Computed values

Formula; Symmetry; System; Theory; Remark; Theoretical Eg [eV]; expt.
AgRbSe; P6₃/mmc, No. 194; -; DFT-HSE06; -; 1.0; -
Be₅MgS₂Te₄; P3m1, No. 156; -3% [0001] uniaxial strain; TPSSh; -; 1.5; -
SrScZn2Ga2; P-3m1; on the lattice of SrYZn2Ga2; TM; -; 0.0; -
Rb2NaIrCl6; I4/m; -; rMS-RPBEl; -; 1.9; -
NaCsAsH; P3m1, No. 156; -; DSH; -; 2.2; -
AlIn₃As₂Sb₂; Cmm2, No. 35; -1% [010] uniaxial strain; DFT-HSE06; -; 0.6; -
Al₂GaB₂N₅; Imm2, No. 44; 4 GPa; r²SCAN0; -; 5.1; -
Ga₃ZnZr₃Ge₂; P6̄2m, No. 189; -; DFT (LDA); -; 0.0; -
GaAlIn₂B₂N₆; P1, No. 1; 3 GPa; HISS+SOC; -; 3.6; -
TaYC₂; R3̄m, No. 166; -; DFT-HSE06; -; 0.0; -
Ga₂Al₄Sb₅As; R3, No. 146; -; DFT-HSE06; -; 1.3; -
AlLuY₂O; P4/mmm, No. 123; 15 GPa; WC; -; 0.0; -
Bi₂SrBaS₅; Cm, No. 8; shear strain of +1.2% between the [100] and [010] directions; DFT-r2SCAN; -; 1.7; -
Mn₂MgO₃; C2/m, No. 12; -; DFT-HSE06; -; 3.4; -
Cu2ZnSiO4; I-4; -; MGGAC; -; 0.0; -
Ag₇P; Fm3̄m, No. 225; -; LDA (VWN); -; 0.0; -
ordered Sr₀.₂₅Ca₀.₇₅S; P4/mmm, No. 123; +1.5% [110] uniaxial strain; BEEF-vdW; -; 2.6; -
Bi₂Ba₃O₅Se; P4/mmm, No. 123; same cell size and shape as Ba₃In₂O₅Se; GW (G0W0@HSE06); -; 0.8; -
Cs₂KF₃; I4/mmm, No. 139; -; MS1; -; 3.3; -
KC; Immm; -; DFT-r2SCAN; -; 3.5; -
IrNaCs₂Cl₆; Fm3̄m, No. 225; -; DFT-HSE06; -; 3.1; -
GaTi₂S; R3m, No. 160; -; DFT-HSE06; -; 0.0; -
Y2Co2SiGe; Imma; -; optPBE-vdW; -; 0.0; -
In4GaP3Sb2; Imm2; -; GW (G0W0@r²SCAN); -; 0.5; -
ordered Ba₂Zn₀.₅Cd₀.₅; P2/m, No. 10; -; WC; doubtful: it relaxed to a cell whose proportions differ from the given one's by over 8%; 0.0; -
ordered Ga₀.₂₅Al₀.₇₅N; P3m1, No. 156; +1.5% [0001] uniaxial strain; DFT (LDA); -; 3.3; Ga0.25Al0.75N (alloy, wurtzite, P63mc): band gap 5.25 eV (film, 300 K, deep-UV photoluminescence)
ZnInGaTe4; I-4; -; DD-RSH-CAM; -; 1.5; -
AgMgCl₃; P3̄1m, No. 162; -; DFT-HSE06; -; 4.6; -
WVCN; P3m1, No. 156; -0.8% [112̄0] uniaxial strain; DFT-PBEsol; -; 0.0; -
InCu₂AgS₄; I4̄2m, No. 121; -; PBEsol+DMFT; -; 0.0; -
IrPtSi; P4/nmm, No. 129; -; optB86b-vdW; -; 0.0; -
zinc-blende SiC; -; shear strain of +0.75% between the [110] and [001] directions; DFT-HSE06; -; 2.3; unstrained SiC (β (cubic, 3C), F-43m): band gap 2.3 eV